crystal	symmetry	case	experiment	functional	remark	result
ordered Ga0.5Al0.5P	R3m	-	-	PBEsol	-	reciprocal of the direction-averaged inverse hole effective mass 0.262 m0
Sn3MoSe6Te2	Pm	-	-	LDA	-	theoretical band gap Eg 0.00 eV
LaPd3B	Pm-3m	under an applied pressure of 4 GPa	LaPd3B (Pm-3m) at ambient pressure: volume = 15.13 Å³/atom (diffraction)	PBE	-	volume per atom 16.7 Å³/atom
ordered SnS0.25Se0.25Te0.5	Pm	+1.6% isotropic strain within the (001) plane	-	r2SCAN	-	a-axis lattice constant 6.602 angstrom; unit-cell parameter b 4.259 angstrom; c-axis lattice parameter 8.796 angstrom; theoretical density 5.647 g/cm3; ⟨dNN⟩ 2.779 angstrom; d_min(Te–first shell) 2.976 angstrom
ordered Mg0.5Cd0.5Al2O4	F-43m	-3% isotropic strain within the (001) plane	-	PBE	-	volume per atom 10.1 Å³/atom
Zn3O2S	Imm2	-	-	GW (G0W0 from PBE)	-	theoretical min. direct gap 1.485 eV
Li4Co3OF8	Cm	-1% isotropic strain within the (100) plane	-	WC	-	maximum atom-resolved spin moment 2.665 Bohr magnetons
CaCdF2I2	R-3m	-	-	PET-MAD-S 1.6+D3(BJ) (machine-learned potential)	-	volume per atom 32.6 Å³/atom
ordered In0.5Al0.5P	P-4m2	-0.5% uniaxial strain parallel to [001]	-	PBEsol	-	average strain perpendicular to the loading direction 0.174 %
Ti3CrMo2N6	P-6	-1.5% biaxial strain in the (0001) plane	-	RPBE	-	net spin moment 0.03 μB/atom
WReS4	P-6m2	at 4 GPa	-	PBE	-	net spin moment 0.00 μB/atom
HfAgGa2	P4/mmm	+3% biaxial strain in the (001) plane	-	PBE	doubtful	electronic density of states near the Fermi level (within about 0.2 eV) 0.360 states/eV per atom; strain energy Es 12.77 meV atom⁻¹
ordered Rb0.5Li0.5TaO3	Pmm2	+2% uniaxial strain parallel to [100]	-	PBEsol	doubtful	reciprocal of the direction-averaged inverse hole effective mass 1.750 m0
HfSi3C4	P3m1	at the lattice parameters of TiSi3C4	-	PBE	-	C11 426.1 GPa; C12 130.7 GPa; C13 110.7 GPa; C33 522.3 GPa; C44 -392.1 GPa
FeCoPtNi	Pmmm	+1.6% isotropic strain within the (010) plane	-	PBEsol	-	volume per atom 12.1 Å³/atom
2H-SiC	P63mc	+1.5% isotropic strain within the (0001) plane	-	LAK	-	strain energy Es 8.726 meV atom⁻¹; average in-plane stress (σxx + σyy)/2 (tensile > 0) 8.822 GPa